First-principles data

- niobium arsenide (I41md, No. 109), shear strain of +1.12% between the [001] and [110] directions: r²SCAN strain energy per atom 0.561 meV atom⁻¹, shear stress σs 0.911 GPa
- Co5RuMoW (C2, No. 5), -1.6% [010] uniaxial strain: PBEsol electronic density of states near the Fermi level (within about 0.4 eV) 0.901 states/eV per atom, strain energy per atom 4.133 meV atom⁻¹, tension-positive uniaxial stress -7.155 GPa
- CsBi4Te6 (C2/m): HSE06 lattice parameter along the a axis 52.28 Å, b-axis lattice constant 4.409 Å, lattice parameter c 14.69 Å, theoretical density 6.926 g/cm3, mean nearest-neighbour distance 3.107 Å, cell angle beta (conventional cell) 100.7 deg [measured: a = 51.92, b = 4.402, c = 14.512 Å (single crystal, 293 K, single-crystal X-ray diffraction, on the paper's own axes), density = 7.088 g/cm³ (single crystal, 293 K, X-ray density, single-crystal X-ray diffraction)]
- KIrSe2 (R-3m): HSE06 calculated bandgap energy 1.93 eV